Computed values

According to r2SCAN, a (11-20) slab of CuPt-type GaInP2 (10.0 Å film) has a VBM depth below vacuum of 5.46 eV.

At the PET-MAD-S 1.6 (machine-learned potential) level, monoclinic PtSSe3Sn (Pm, No. 6) (remark: doubtful: it includes the strain energy of another functional's geometry) shows an enthalpy of formation of -0.43 eV atom⁻¹.

According to r²SCAN+D3(BJ), Al7SnSe6S2 (P3m1) (close pair) has a unit-cell edge length a of 7.514 Å, a unit-cell parameter c of 16.47 Å and a minimum distance between the two tin atoms of 3.052 Å.

At the rev-vdW-DF2 level, a (010) slab of orthorhombic O4SiSn (Cmmm, No. 65) (16.1 Å film) shows an E_vac − E_CBM of 5.76 eV.

According to PBE, a (100) slab of tetragonal Ag3In (I4/mmm, No. 139) (4.2 Å film) has a computed energy gap of 0.00 eV.

According to PBE, monoclinic La4O4S3Te (Cm, No. 8) has a ρ of 5.634 g/cm3, an average nearest-neighbor distance ⟨d_NN⟩ of 2.354 Å, a unit-cell edge length a of 6.037 Å, a length of lattice vector b of 13.59 Å, a unit-cell parameter c of 6.061 Å and a β (conventional cell) of 90.16 deg.

At the LDA level, a neutral Se vacancy in Pt2HgSe3 (P-3m1) (36-atom cell) shows a DOS within ~0.4 eV of E_F of 0.235 states/eV per atom.

According to LDA, a (0001) slab of hexagonal SiTa (P63/mmc, No. 194) (9.8 Å film) has a surface energy γ of 1.52 J m-2.

According to PBE, a (110) slab of zinc-blende InP (16.9 Å film) has an E_vac − E_CBM of 4.29 eV. Measurements on it find an electron affinity of 4.38 eV (single crystal, (110) face, photoelectric threshold minus gap).

According to LDA, hexagonal perovskite Cl3NiRb has a largest local spin magnetic moment μ_spin of 1.402 μ_B. In the lab, Cl3NiRb (P63/mmc) shows an ordered moment of 1.2 μB (for Ni, neutron diffraction).

At the PBEsol level, a (11-20) slab of rhombohedral InSeTeY (R3m, No. 160) (6.3 Å film) shows an average nearest-neighbor distance ⟨d_NN⟩ of 2.834 Å, a film thickness (nucleus to nucleus) of 5.204 Å and a shortest interatomic distance of 2.725 Å.

According to PBEsol, a (010) slab of orthorhombic GeNi (3.4 Å film) has a DOS within ~0.4 eV of E_F of 0.668 states/eV per atom.